How well do first-principles methods describe C9H8Cl3NO2 (P-1)?

Volume: calculated: r2SCAN+rVV10 11.1 Å³/atom | lab: 11.89 Å³/atom (298 K, diffraction)